Calculated properties

Within r2SCAN+U, a random solid solution of Mo0.75Ir0.25O2 [P42/mnm] is found to have a volume of 11.3 Å³/atom.

Within r2SCAN+U, a random solid solution of YV0.75Cr0.25O3 [Pnma] is found to have a volume of 11.2 Å³/atom.

Within r2SCAN+rVV10, hexagonal molybdenum(IV) telluride is found to have a volume of 25.7 Å³/atom. In the lab, it shows a volume of 24.96 Å³/atom (diffraction).

NaCrP2Se6 [C2] was studied in r2SCAN+rVV10, where its volume equals 23.9 Å³/atom.